crystal & symmetry & system & functional & remark & calculated bandgap energy [eV] & measured \\
\hline
Tl2Ga2Se3Te & #160 & +1.6% (0001) biaxial strain & r2SCAN+D3(BJ)-ATM & - & 0.22 & - \\
MgZn5S6 & #156 & - & GW (G₀W₀@HSE06) & - & 4.01 & - \\
ScNbO4 & #12 & - & HSE & - & 4.81 & ScNbO4 (P2/c): optical gap 4.8 eV (from a fit with excitons, not a Tauc plot, at room temperature, by diffuse reflectance, on a powder) \\
FePt2Zn & P4/mmm & - & HSE & - & 0.00 & - \\
HfZr2Au3Ag3Zn3 & Imm2 & - & r2SCAN+D3(BJ)-ATM & - & 0.00 & - \\
SnSe & #186 & in the unit cell of GeSe & HSE & - & 0.00 & unstrained SnSe (orthorhombic (GeS-type, Pnma)): band gap 0.99 eV (single crystal, 20 K, x-polarised optical absorption) \\
Pr2Co3CuB4 & #21 & - & GGA-PBEsol & - & 0.00 & - \\
Hf2RuCu & #225 & - & DFT-LDA & - & 0.00 & - \\
FeAl & #74 & 2 GPa & HSE & doubtful: it relaxed to a cell whose proportions differ from the given one's by over 8% & 0.00 & FeAl (Pm-3m) at ambient pressure: band gap 0 eV (metallic, no gap) \\
Ba2CdB2O6 & #12 & +3% strain along [010], no Poisson relaxation & DFT-LDA & - & 3.31 & - \\
Sn7Ge3Si2 & #156 & - & optPBE-vdW & - & 0.00 & - \\
half-Heusler TiCoSb & - & - & GW (G₀W₀@PBE) & - & 1.44 & - \\
L12 HfIr3 & - & +0.75% [001]/[110] shear strain & HSE & - & 0.00 & - \\
NbSnS2Se2 & #164 & -1.2% (0001) biaxial strain & r2SCAN+D3(BJ) & - & 0.00 & - \\
ZrSnPtS6 & #156 & +2.25% [1-100]/[0001] shear strain & DD-r2SCANH & - & 1.38 & - \\
HfW2O8 & #164 & -0.8% (0001) biaxial strain & DD-r2SCANH & - & 6.78 & - \\
CsNaSn2O3 & C2 & - & GGA-PBEsol & - & 1.72 & - \\
BaCaIn2Al2Te8 & #89 & -2% (001) biaxial strain & GGA-PBEsol & - & 0.46 & - \\
Pb3SnSe2S2 & C2/m & - & GGA-PBEsol & - & 0.00 & - \\
Hf4Se4TeS3 & #156 & - & HSE06+D3(BJ) & - & 1.02 & - \\
Sr2Sn & #225 & - & DD-RSH-CAM & - & 0.94 & - \\
SnBi4S7 & #164 & +1.2% uniaxial strain parallel to [11-20] & DFT-LDA & - & 0.43 & - \\
Cu2InGaO4 & #10 & - & HSE & - & 1.98 & - \\
C54 TiSi2 & #70 & - & GGA-PBEsol & - & 0.00 & band gap 0 eV (a metal, no gap) \\
Ti2MoC2Si & #187 & - & GGA-PBEsol & - & 0.00 & - \\
AgBiF4 & #141 & +2.4% (001) biaxial strain & HSE & - & 5.07 & - \\
SnHfO3 & #11 & - & HSE & - & 2.45 & - \\
In2Al2PAs3 & #115 & - & HSE12 & - & 1.96 & - \\
SrAu2ZnGa & #119 & - & HSE12s & - & 0.00 & - \\
B1 CrC & - & - & r2SCAN+SOC & - & 0.00 & - \\
InGa4PSb4 & #82 & in the unit cell of InAl4PSb4 & r²SCAN & - & 0.45 & - \\
CsNaZn2P2 & P-3m1 & - & RS-DDH & - & 1.28 & - \\